Calculated properties

MN12-SX run on Sr2AuSb (Fm-3m) finished: calculated energy gap = 1.2 eV
HISS run on AgRhS2 (R-3m) finished: elastic constant C33 = 268.9 GPa, elastic constant C44 = 9.56 GPa, isotropic Poisson ratio (VRH) = 0.372
r2SCAN meta-GGA run on PdTl2F6 (Fm-3m) finished: ΔEf = -1.8 eV/atom
MACE-MPA-0 (machine-learned potential) run on Cr3VCN (Imm2) finished: B0 = 191 GPa
r2SCAN meta-GGA run on Ag2Al (Cmc21) finished: softest optical mode frequency at q = 0 (negative if unstable) = 64.14 cm^-1
revTPSS run on Ga4PBiSb2 (Pmm2) (remark: doubtful: it includes the strain energy of another functional's geometry) finished: ΔEf = -0.1 eV/atom
r2SCAN meta-GGA run on L12 TiCo3 (Pm-3m) (remark: doubtful; without LO-TO splitting) finished: highest Γ-point phonon frequency = 301 cm^-1
r2SCAN meta-GGA run on Ga2AsSb (R-3m) (remark: without LO-TO splitting) finished: highest Γ-point phonon frequency = 166 cm^-1
DD-PBE0 run on KLi2SbSe4 (I-42m) finished: calculated energy gap = 2.7 eV
HSE06 hybrid DFT run on rock-salt AlP (remark: doubtful) finished: DOS near EF (about ±0.4 eV) = 0.220 states/eV per atom
r2SCAN meta-GGA run on BiRhF6 (R-3) finished: volume = 15 Å^3/atom
r2SCAN meta-GGA run on InVO2 (R-3m), shear strain of +3% between the [0001] and [1-100] directions (remark: without LO-TO splitting) finished: highest Γ-point phonon frequency = 501 cm^-1
PBE0 run on In5P3As2 (I-4m2) finished: calculated energy gap = 1.4 eV; vs lab value: In5P3As2 (alloy, F-43m): band gap 0.93 eV (film, 4 K, photoluminescence)
GW (G₀W₀@PBEsol) run on ZnSiN2 (R-3m), +2.4% strain applied along the [0001] axis finished: calculated energy gap = 3.4 eV
HSE06 hybrid DFT run on Ta2WMo (P4mm) finished: calculated energy gap = 0.0 eV
rVV10 run on Mg2SnZnO4 (Pmm2) finished: softest optical mode frequency at q = 0 (negative if unstable) = 85.84 cm^-1
PBE0 run on Cs2CuAuBr6 (I4/mmm), on the lattice of Cs2CuAuI6 finished: calculated Eg (direct) = 2.536 eV
DFT (PBEsol) run on InMnGaF6 (P312), +3% biaxial strain in the (0001) plane (remark: without LO-TO splitting) finished: highest Γ-point phonon frequency = 476 cm^-1
SCAN run on SnHfSi2O8 (Cmmm) finished: volume = 10 Å^3/atom
HSE06 hybrid DFT run on KH2N (P21/m) finished: calculated Eg (direct) = 3.610 eV
r2SCAN meta-GGA run on FeGeN2 (P63/mmc) finished: magnetic moment per atom = 0.5 μB/atom
r2SCAN meta-GGA run on Cr2InB2 (Cmmm), +4.5% strain applied along the [010] axis finished: volume = 11 Å^3/atom
r2SCAN meta-GGA run on GaAl2As3 (I-4m2) finished: volume = 23 Å^3/atom
DFT (PBEsol) run on Hg2Zn4Se3Te3 (P3m1) finished: ΔEf = -0.4 eV/atom
PET-OMAD-S (machine-learned potential) run on B4As3P (Cm) finished: aggregate compressional wave velocity VP = 7.760 km/s, aggregate shear-wave velocity VS = 4.836 km/s, θD^el = 672.9 K
DFT (PBEsol) run on CsIF6 (R-3), +2% biaxial strain in the (10-10) plane, other dimensions held finished: energy relative to the unstrained structure = 0.924 meV/atom, average in-plane stress (tensile positive) = 0.359 GPa
SevenNet-l3i5 (machine-learned potential) run on PtNi (R-3m), +1% (11-20) biaxial strain, out-of-plane dimension fixed finished: energy relative to the unstrained structure = 4.407 meV/atom, average in-plane stress (tensile positive) = 5.038 GPa
PBEsol+SOC run on Fe2GaC (C2/m) (remark: not the ground state) finished: DOS near EF (about ±0.2 eV) = 0.656 states/eV per atom, highest spin magnetic moment among all atomic sites = 1.085 μ_B, highest atom-resolved orbital moment mL in absolute value = 0.015 μ_B
PET-MAD-S 1.6 (machine-learned potential) run on Hf2N2Se (P-3m1) finished: volume = 15 Å^3/atom
DFT (PBEsol) run on Y2AgGa (P4/mmm) finished: intrinsic resistivity at 300 K = 35 uOhm cm
DFT (PBEsol) run on CsKGeCl6 (F-43m) finished: softest optical mode frequency at q = 0 (negative if unstable) = 40.71 cm^-1
HSE06 hybrid DFT run on GeBi2Te4 (R-3m), -0.75% strain applied along the [1-100] axis finished: calculated Eg (direct) = 1.066 eV; vs lab value: unstrained GeBi2Te4 (R-3m): band gap 0.18 eV